First-principles data

1. KTP-type KSnO(AsO$_4$): HSE06 hybrid DFT theoretical E$_g$ (direct) 4.27 eV, theoretical band gap including spin-orbit coupling 4.27 eV, theoretical smallest direct gap including spin–orbit coupling (SOC) 4.27 eV
2. C$_{22}$H$_{36}$CdN$_6$O$_{10}$S$_4$ (P$\bar{1}$, #2): HSE06 hybrid DFT theoretical E$_g$ (direct) 3.75 eV, theoretical band gap including spin-orbit coupling 3.70 eV
3. NaPd$_2$S$_3$ (P$\bar{3}$m1, #164): HSE06 hybrid DFT theoretical E$_g$ (direct) 1.55 eV, theoretical band gap including spin-orbit coupling 1.36 eV
4. C15H13Cl3EuN3O (P-1): HSE06 hybrid DFT theoretical E$_g$ (direct) 1.78 eV
5. C$_{10}$H$_{14}$N$_2$O$_2$S (P$\bar{1}$, #2): HSE06 hybrid DFT theoretical E$_g$ (direct) 4.78 eV, theoretical band gap including spin-orbit coupling 4.77 eV
6. La$_7$HgBr$_{12}$ (R$\bar{3}$, #148): HSE06 hybrid DFT theoretical E$_g$ (direct) 0.18 eV, theoretical band gap including spin-orbit coupling 0.13 eV
7. Ba2HgF8 (Immm): HSE06 hybrid DFT theoretical E$_g$ (direct) 0.27 eV
8. BiMgF$_5$ (C2/c, #15): HSE06 hybrid DFT theoretical E$_g$ (direct) 6.64 eV, theoretical band gap including spin-orbit coupling 5.63 eV, theoretical smallest direct gap including spin–orbit coupling (SOC) 5.81 eV
9. MnGeOTe (P2$_1$/m, #11): r2SCAN meta-GGA theoretical E$_g$ (direct) 1.16 eV, theoretical band gap including spin-orbit coupling 0.84 eV
10. hexagonal Na$_2$CO$_3$: HSE06 hybrid DFT theoretical E$_g$ (direct) 5.13 eV, theoretical band gap including spin-orbit coupling 5.13 eV
11. RbTlTcBr$_6$ (C2/c, #15): r2SCAN+rVV10 theoretical E$_g$ (direct) 1.71 eV, theoretical band gap including spin-orbit coupling 1.61 eV
12. LaIrO$_5$ (P$\bar{1}$, #2): HSE06 hybrid DFT theoretical E$_g$ (direct) 1.18 eV
13. C$_{10}$H$_{14}$Cl$_4$ (P2$_1$, #4): r2SCAN+rVV10 theoretical E$_g$ (direct) 5.00 eV
14. cubic K$_2$LiAlF$_6$: HSE06 hybrid DFT theoretical E$_g$ (direct) 10.22 eV, theoretical band gap including spin-orbit coupling 10.21 eV
15. C20H18I2N2O6Pd (P-1): HSE06 hybrid DFT theoretical E$_g$ (direct) 3.19 eV, theoretical band gap including spin-orbit coupling 2.75 eV, theoretical smallest direct gap including spin–orbit coupling (SOC) 3.02 eV
16. Fr$_2$RbGdF$_6$ (Fm$\bar{3}$m, #225): r2SCAN meta-GGA theoretical E$_g$ (direct) 5.79 eV, theoretical band gap including spin-orbit coupling 5.59 eV
17. RbAgSe$_4$ (P2$_1$2$_1$2$_1$, #19): HSE06 hybrid DFT theoretical E$_g$ (direct) 1.95 eV, theoretical band gap including spin-orbit coupling 1.92 eV; vs experimental value: band gap 1.58 eV (optical diffuse reflectance)
18. Fr$_5$TlF$_6$ (C2/m, #12): HSE06 hybrid DFT theoretical E$_g$ (direct) 5.99 eV, theoretical band gap including spin-orbit coupling 5.71 eV, theoretical smallest direct gap including spin–orbit coupling (SOC) 5.71 eV
19. KNaGeF$_6$ (Pnma, #62): HSE06 hybrid DFT theoretical E$_g$ (direct) 8.63 eV, theoretical band gap including spin-orbit coupling 8.63 eV
20. sodium yttrium uranium sulfide (NaY2US6) (#146): HSE06 hybrid DFT theoretical E$_g$ (direct) 2.86 eV
21. CuPuF6 (P-1): HSE06 hybrid DFT theoretical E$_g$ (direct) 3.49 eV
22. Cs$_2$Na(NH$_2$)$_3$ (P4$_2$/m, #84): HSE06 hybrid DFT theoretical E$_g$ (direct) 3.17 eV, theoretical band gap including spin-orbit coupling 3.06 eV
23. C17H16Br2N2 (P21): HSE06 hybrid DFT theoretical E$_g$ (direct) 4.31 eV, theoretical band gap including spin-orbit coupling 4.30 eV
24. double perovskite Sr$_2$CaUO$_6$: r2SCAN meta-GGA theoretical E$_g$ (direct) 2.49 eV, theoretical band gap including spin-orbit coupling 2.17 eV
25. FeAlTiO$_5$ (Cmc2$_1$, #36): r2SCAN+U theoretical E$_g$ (direct) 2.82 eV
26. KLaO$_2$ (R$\bar{3}$m, #166): HSE06 hybrid DFT theoretical E$_g$ (direct) 5.23 eV, theoretical band gap including spin-orbit coupling 5.15 eV
27. PtGa$_2$Cl$_8$ (C2/m, #12): HSE06 hybrid DFT theoretical E$_g$ (direct) 3.81 eV, theoretical band gap including spin-orbit coupling 3.59 eV, theoretical smallest direct gap including spin–orbit coupling (SOC) 3.61 eV
28. KTl$_2$TiBr$_6$ (P$\bar{1}$, #2): HSE06 hybrid DFT theoretical E$_g$ (direct) 2.60 eV, theoretical band gap including spin-orbit coupling 2.35 eV
29. Ho$_2$Cu(SO$_4$)$_2$(TeO$_3$)$_2$ (P$\bar{1}$, #2): HSE06 hybrid DFT (remark: 4f levels left out) theoretical E$_g$ (direct) 4.36 eV, theoretical band gap including spin-orbit coupling 4.32 eV
30. LaWO$_4$F (C2/m, #12): HSE06 hybrid DFT theoretical E$_g$ (direct) 6.07 eV, theoretical band gap including spin-orbit coupling 5.97 eV, theoretical smallest direct gap including spin–orbit coupling (SOC) 6.06 eV
31. Pu$_2$OBr$_3$ (C2/m, #12): HSE06 hybrid DFT theoretical E$_g$ (direct) 0.92 eV
32. Ba$_2$Mn$_2$AlF$_{11}$ (P3$_2$, #145): r2SCAN+U theoretical E$_g$ (direct) 4.27 eV